Calculated properties

BaMg6Ag4 (space group P-6m2) by vdW-DF-cx => volume per atom 22.3 A^3/atom
orthorhombic CIF3 (space group Cmc2_1), (010)-plane biaxial strain: -1.5% by PBEsol+D3 => calculated VBM–CBM gap 2.92 eV
YSc3In2N6 (space group Amm2) by PET-OMAD-S (machine-learned potential) => enthalpy of formation -1.24 eV/atom
trigonal BaFeSbO6 (space group P312), collinear AFM, moments changing sign from one (10-10) plane to the next by r2SCAN meta-GGA => theoretical density 5.180 g/cm^3, nearest-neighbor distance averaged over all atoms 1.969 angstrom
orthorhombic RuPdNi2B2 (space group Fmm2), (010)-plane biaxial strain: -1.6% by SevenNet-0 (machine-learned potential) => ΔE vs. the undeformed cell 4.260 meV per atom, ⟨σ∥⟩ (tension positive) -4.105 GPa
orthorhombic Sr4In2Zn6Sn3Ge5 (space group Fmm2), (001)-plane biaxial strain: +1.5% by PET-OMat-S (machine-learned potential) => volume per atom 24.4 A^3/atom
tetragonal Ti3Ni (space group I4/mmm) by DFT (PBEsol) => enthalpy of formation -0.09 eV/atom
1T-NbS2 (space group P-3m1), under uniaxial strain of -1.5% in the [0001] direction by rev-vdW-DF2 => calculated VBM–CBM gap 0.00 eV; vs experiment: unstrained NbS2 (P63/mmc): band gap 0 eV (a metal, no gap)
trigonal TiMnTe4 (space group P-3m1) by MGGAC => average DOS within approximately ±0.2 eV of the Fermi level 0.446 states/eV per atom, spin polarization P close to the Fermi level 57.60 %, maximum spin magnetic moment on a single atom 3.677 μB
rhombohedral BaAl2ZrO6 (space group R32) by DFT (PBEsol) => softest optical mode frequency at q = 0 (negative if unstable) -232.0 cm-1
trigonal Nb2Ta2SSe7 (space group P3m1) by r2SCAN+D3(BJ) => enthalpy of formation -0.97 eV/atom
orthorhombic ordered Zr0.5Ti0.5O2 (space group Pmmm), uniaxial strain ∥ [010]: +2.4%, transverse dimensions constant by PBE0 => calculated VBM–CBM gap 4.11 eV; vs experiment: unstrained Zr0.5Ti0.5O2 (alloy, Pbcn): band gap 3.65 eV (diffuse reflectance at room temperature)
Zr3InN (space group Pm-3m), -3% uniaxial strain along [001] by BEEF-vdW => calculated VBM–CBM gap 0.00 eV
orthorhombic C8O4Te2 (space group Pnnm), (001)-plane biaxial strain: +1% by HSE06+D3 => a 4.459 angstrom, c 12.08 angstrom, theoretical density 2.860 g/cm^3, nearest-neighbor distance averaged over all atoms 1.379 angstrom, shortest C nearest-neighbour distance 1.205 angstrom, longest center-to-vertex distance in the C coordination polyhedron 1.490 angstrom
trigonal TiSn3SSe7 (space group P3m1) by HSE06+D3(BJ) => calculated minimum direct band gap 0.978 eV
tetragonal Rb2CdGeSe4 (space group I-4), using the K2CdGeSe4 cell parameters by DFT (PBEsol) => average electron effective mass 0.27 m0
InAl3N4 (space group R3m) by r2SCAN meta-GGA => elastic Debye temperature θD 692.2 K
monoclinic AgGaSe2O8 (space group C2/m) by r2SCAN meta-GGA => average electron effective mass 0.42 m0
tetragonal Fe7InN2 (space group P4/mmm) by DFT-LDA (remark: doubtful: it includes the strain energy of another functional's geometry) => enthalpy of formation -0.31 eV/atom
tetragonal ZnCu2Ag (space group P4/mmm) by DFT (PBEsol) => single-crystal elastic constant C13 128.2 GPa, single-crystal elastic constant C33 162.5 GPa, single-crystal elastic constant C44 75.11 GPa, VRH Poisson's ratio 0.360, longitudinal wave velocity of the polycrystalline aggregate 4.553 km s⁻¹, transverse sound velocity vt of the polycrystalline aggregate 2.131 km s⁻¹
tetragonal ScNiBi2 (space group P4/nmm) by PET-OMat-S (machine-learned potential) => softest optical mode frequency at q = 0 (negative if unstable) -44.10 cm-1
orthorhombic ordered Ba0.25Sr0.75O2 (space group Pmm2), applied [001]–[100] shear of +2.25% by r2SCAN meta-GGA => median optical transition energy 9.927 eV, ΔE vs. the undeformed cell 1.053 meV per atom, τ_shear 0.809 GPa
orthorhombic Zr3VO (space group Cmcm), collinear AFM, moments changing sign from one (001) plane to the next by N12 => average DOS within approximately ±0.2 eV of the Fermi level 1.071 states/eV per atom, maximum spin magnetic moment on a single atom 1.127 μB
tetragonal CrFe2Ru (space group P4mm) by r2SCAN meta-GGA (remark: not the ground state; doubtful: it includes the strain energy of another functional's geometry) => total energy with respect to the I4/mmm structure -83.66 meV per atom
MgIn2Se4 (space group Fd-3m) by DFT-LDA (remark: doubtful: it includes the strain energy of another functional's geometry) => enthalpy of formation -0.75 eV/atom
orthorhombic MgSc3Se (space group Cmmm) by MACE-MPA-0 (machine-learned potential) => enthalpy of formation -0.47 eV/atom
ZrCr4Co (space group P4/mmm) by r2SCAN meta-GGA (remark: doubtful) => theoretical density 6.980 g/cm^3, nearest-neighbor distance averaged over all atoms 2.594 angstrom, a 3.001 angstrom, c 9.458 angstrom, average distance from the Cr site to its 13 nearest neighbors 2.752 angstrom
cubic MoBr3 (space group Pm-3m) by r2SCAN meta-GGA (remark: not the ground state; doubtful: the run may have ended in a false, metastable or unconverged electronic or spin state) => magnetization M 0.00 μB per atom
trigonal S (space group P3_221), (11-20)-plane biaxial strain: +3% by r2SCAN+D3(BJ) => volume per atom 24.8 A^3/atom; vs experiment: unstrained S (Fddd): volume 26.15 Å³/atom (293 K, diffraction)
monoclinic ZrTi2Ta6 (space group C2/m) by HSE06 hybrid DFT => enthalpy of formation 0.11 eV/atom
Kr (space group P63/mmc), +2% uniaxial strain along [1-100] by SevenNet-0+D3(BJ) (machine-learned potential) => softest optical mode frequency at q = 0 (negative if unstable) 28.42 cm-1
tetragonal Ag2Cu2O3 (space group I4_1/amd) by WC (remark: doubtful) => magnetization M 0.00 μB per atom